We ran revPBE on lithiophilite (lithium manganese phosphate) and found that its Mn spin magnetic moment m$_s$ is 4.19 μ_B. Experiment gives LiMnPO4 (Pnma) an ordered moment of 5.2 μB (olivine, for Mn, neutron diffraction).
When sulvanite Cu3NbS4 (space group P-43m) is calculated with HSE06+D3, the calculated direct gap E$_g$^dir is 3.14 eV.
We ran PBE0 on double perovskite barium zinc tungstate and found that its high-frequency dielectric constant is 4.29.
When Ni3S2 (space group R32) is calculated with DFT (PBEsol), the atomic volume is 12.8 Å³/atom. Experiment gives Ni3S2 (R32) a volume of 13.60 Å³/atom (diffraction).